crystal & symmetry & case & method & result & experiment \\
\hline
Mo2P3 & C2/m & - & DFT-HSE06 & density of states within about 0.2 eV of the Fermi level 0.211 states/eV per atom & - \\
PbSnTe₂ (lead tin telluride) & P-1 & - & DFT-HSE06 & calculated band gap 0.56 eV & - \\
Ca₂LaYGa₄Si₄ & C2/m & - & DFT-PBEsol & formation energy -0.59 eV/atom & - \\
Sr4PdAu3 & Pmm2 & +0.75% uniaxial strain along [001] & DFT-PBEsol & volume 28.1 Å³/atom & - \\
Tl₂MnSiS₄ & I-42m & - & SevenNet-l3i5 (machine-learned potential) & volume 24.9 Å³/atom & - \\
Cs2RbAsF6 & Fm-3m & +2.4% biaxial strain in the (110) plane & DFT-HSE06 & calculated band gap 5.67 eV & - \\
3R β-CuCNS & - & -3% biaxial strain in the (10-10) plane, other dimensions held & HSEsol & calculated band gap 3.25 eV & unstrained CuCNS (beta, hexagonal (rhombohedral), R3m): band gap = 3.6 eV (powder, UV-visible absorption) \\
Nb₅MnRh₄ intermetallic & P4/mmm & - & optB86b-vdW & density of states within about 0.2 eV of the Fermi level 0.838 states/eV per atom & - \\